{"formula": "Al2PBr", "sg": "R-3m, No. 166", "case": "at p = 0.5 GPa", "xc": "PBE", "calculated band gap [eV]": 0.00}
{"formula": "MnFeSSe", "sg": "R3m, No. 160", "xc": "PBEsol", "lattice parameter a [Å]": 3.482, "lattice constant c [Å]": 16.42, "volumetric mass density [g/cm^3]": 6.407, "average nearest-neighbor distance [Å]": 2.337, "shortest Mn nearest-neighbour distance [Å]": 2.394, "longest Mn bond length in the first coordination shell [Å]": 2.596}
{"formula": "hcp palladium", "xc": "PBE", "V/N [Å^3/atom]": 15.4, "experiment": "Pd (Fm-3m): volume = 14.75 Å³/atom (diffraction)"}
{"formula": "GeSi3O8", "sg": "P2/m", "case": "on the lattice of SnSi3O8", "xc": "r²SCAN0", "calculated band gap [eV]": 5.71}
{"formula": "InGaAlP3", "sg": "P3m1", "xc": "GFN1-xTB (tight binding)", "V/N [Å^3/atom]": 23.1}
{"formula": "AlBN2", "sg": "Pmc2_1, No. 26", "case": "ε_[100] = +3%, uniaxial", "xc": "LDA", "remark": "doubtful", "directionally averaged hole effective mass (harmonic mean) [m_e]": 1.105}
{"formula": "manganese telluride (MnTe)", "sg": "P6_3/mmc, No. 194", "case": "+1% biaxial strain parallel to (11-20)", "xc": "PBEsol", "Fermi-surface average of v_F [10⁵ m/s]": 3.286, "highest spin magnetic moment among all atomic sites [μ_B]": 3.788, "strain energy [meV per atom]": 0.829, "average in-plane normal stress (+ tensile, − compressive) [GPa]": 0.780, "experiment": "unstrained MnTe (NiAs type, P63/mmc): ordered moment = 5 μB (for Mn)"}
{"formula": "ordered Sc0.5In0.5N", "sg": "P4/mmm, No. 123", "case": "ε_[110] = +1.2%, uniaxial", "xc": "PET-OMat-S (machine-learned potential)", "remark": "without LO-TO splitting", "maximum zone-center phonon frequency (no LO-TO splitting) [cm⁻¹]": 506}